[DFT-PBE] tetragonal RuCo2Ni2Si10 (space group I4mm, No. 107), at 12 GPa: mean atomic volume = 12.6 A^3/atom
[AM05] tetragonal PdHgPb4 (space group I422, No. 97), -2% uniaxial strain along [001]: mean atomic volume = 25.5 A^3/atom
[RPBE] L12 LaPb3 (space group Pm-3m): mean atomic volume = 31.8 A^3/atom; vs experiment: volume = 29.52 Å³/atom (diffraction)
[DFT-PBE] rhombohedral ZrTaCSi (space group R3m, No. 160): mean atomic volume = 15.1 A^3/atom